DFT results

Q: What does r2SCAN+rVV10 give for a neutral Sn vacancy in a sheet of Sn2ZrPtS4Se4 (36-atom cell)?
A: The E_vac − E_CBM is 5.30 eV.

Q: What does DFT-r2SCAN give for Ge substituting for Ga in Hf2GaSb3 in P-4m2 (1 in 4)?
A: The a is 3.912 angstrom, the c-axis length is 8.658 angstrom, the average nearest-neighbor distance at the 8-coordinate dopant site is 2.874 angstrom and the relative variation of the volume per atom is 0.085 %.

Q: What does DFT-PBE give for HgZnSSe in P3m1?
A: The Voigt–Reuss–Hill shear modulus is 20.02 GPa, the E_VRH is 53.32 GPa, the elastic tensor component C11 is 78.36 GPa, the elastic tensor component C12 is 40.94 GPa, the elastic tensor component C13 is 34.06 GPa and the elastic tensor component C33 is 101.5 GPa.

Task: estimate the PET-MAD-S 1.6 (machine-learned potential) result for Zn4ZrP2As2 in P4/mmm, No. 123.
Answer: elastic tensor component C44 35.29 GPa

Task: estimate the DFT-r2SCAN result for a (110) film of Li2AgCd intermetallic (~9 Å thick, outermost Ag replaced by Hg).
Answer: WF 3.86 eV

Task: estimate the r2SCAN+rVV10 result for a sheet of GeP in C2/m, No. 12 (1 ML).
Answer: computed direct gap Eg,dir 2.031 eV
In experiments on bulk GeP (C2/m), the band gap is 0.9 eV.

Task: estimate the PBE+rVV10L result for a sheet of indium aluminum gallium selenide (In3AlGa2Se6).
Answer: me* 0.18 m₀

Task: estimate the HSE06@PBE result for the (11-20) surface plane of hexagonal CdSe (8.6 Å slab).
Answer: ionization potential 6.39 eV
Measurements on CdSe (P63mc) find an ionisation energy of 6.62 eV (photoemission).

Q: What does DFT (LDA) give for the (001) surface plane of lanthanum titanium germanide (LaTiGe2) in Cmcm, No. 63 (10.4 Å slab) (remark: doubtful: it includes the strain energy of another functional's geometry)?
A: The γ_surf is 1.54 J m⁻².

Q: What does DFT-PBEsol give for a substitutional phosphorus impurity at the silicon site (P_Si) (next to 2 Ge and 2 Si) in ordered Ge0.25Si0.75 in Cmcm, No. 63 (x_P = 16.7%)?
A: The a is 7.716 angstrom, the b is 10.95 angstrom, the c-axis length is 3.866 angstrom, the average nearest-neighbor distance at the 4-coordinate dopant site is 2.372 angstrom and the relative variation of the volume per atom is -1.672 %.

Q: What does DFT-PBE give for the (11-20) surface plane of ordered In0.5Ga0.5Sb in P3m1, No. 156 (6.7 Å slab)?
A: The computed E_gap is 0.53 eV.
In the lab, bulk In0.5Ga0.5Sb (alloy, F-43m) shows a band gap of 0.43 eV.

Q: What does DFT (LDA) give for BiAsN2F2 in C2/c, No. 15?
A: The computed direct gap Eg,dir is 2.096 eV.

Task: estimate the HSE06@PBE result for the (110) surface plane of B2 CsBr (12.0 Å slab).
Answer: computed direct gap Eg,dir 5.047 eV
In experiments on bulk CsBr (Pm-3m), the band gap is 7.3 eV.

Task: estimate the PBEsol+D3(BJ) result for a sheet of SnGeS2Se2 in P2/m (2 layers).
Answer: ionization potential 5.76 eV

Task: estimate the r2SCAN+rVV10 result for the (001) surface of rock-salt YSb in Fm-3m (18.4 Å film) (remark: doubtful: it includes the strain energy of another functional's geometry).
Answer: γ_surf 0.71 J m⁻²

Q: What does PET-OMat-S (machine-learned potential) give for the (110) surface plane of zinc-blende GaAs (10.1 Å slab)?
A: The γ_surf is 0.55 J m⁻².
When it is measured, the surface energy is 0.76 J/m² (single crystal, (110) face, double cantilever beam).

Q: What does optB88-vdW give for a neutral oxygen monovacancy (V_O) (next to 2 Sn) in barium niobium tin oxide (Ba2NbSnO6) in P4/mmm, No. 123 (periodic cell with 30 atoms)?
A: The electronic DOS in a window of about ±0.4 eV centered on the Fermi energy is 0.072 states/eV per atom.

Task: estimate the HSE06@PBE result for the (100) surface of HfO2 in P42/nmc (14.1 Å film).
Answer: computed direct gap Eg,dir 5.431 eV
Experimentally, bulk HfO2 (phase not stated) has a smallest direct gap of 5.9 eV.

Q: What does DFT-r2SCAN give for the (010) surface of HfZrO4 in P21/m (7.2 Å film) (remark: doubtful: it includes the strain energy of another functional's geometry)?
A: The γ_surf is 1.22 J m⁻².

Task: estimate the RPBE result for ScTi3N4 in Cmmm.
Answer: electronic DOS in a window of about ±0.4 eV centered on the Fermi energy 0.371 states/eV per atom

Task: estimate the DFT (LDA) result for neutral selenium on the sulfur site (Se_S) (site 1 of 2) in GeSSe in P3m1, No. 156 (periodic cell with 24 atoms).
Answer: computed HOMO-LUMO energy gap ΔEHL 0.000 eV

Q: What does DFT-PBE give for the (010) surface of Nb2SC in Imm2 (4.8 Å film)?
A: The electronic DOS in a window of about ±0.2 eV centered on the Fermi energy is 0.692 states/eV per atom.

Q: What does DFT-PBEsol give for the (001) surface plane of pseudobrookite-type Ti3O5 (14.9 Å slab)?
A: The γ_surf is 1.11 J m⁻².

Task: estimate the SevenNet-0 (machine-learned potential) result for a neutral zinc monovacancy (V_Zn) (site 2 of 2) in zinc gallium aluminum oxide (Zn2GaAl3O8) in Cm, No. 8 (28-atom simulation cell, with respect to the elemental phases).
Answer: formation enthalpy 5.23 eV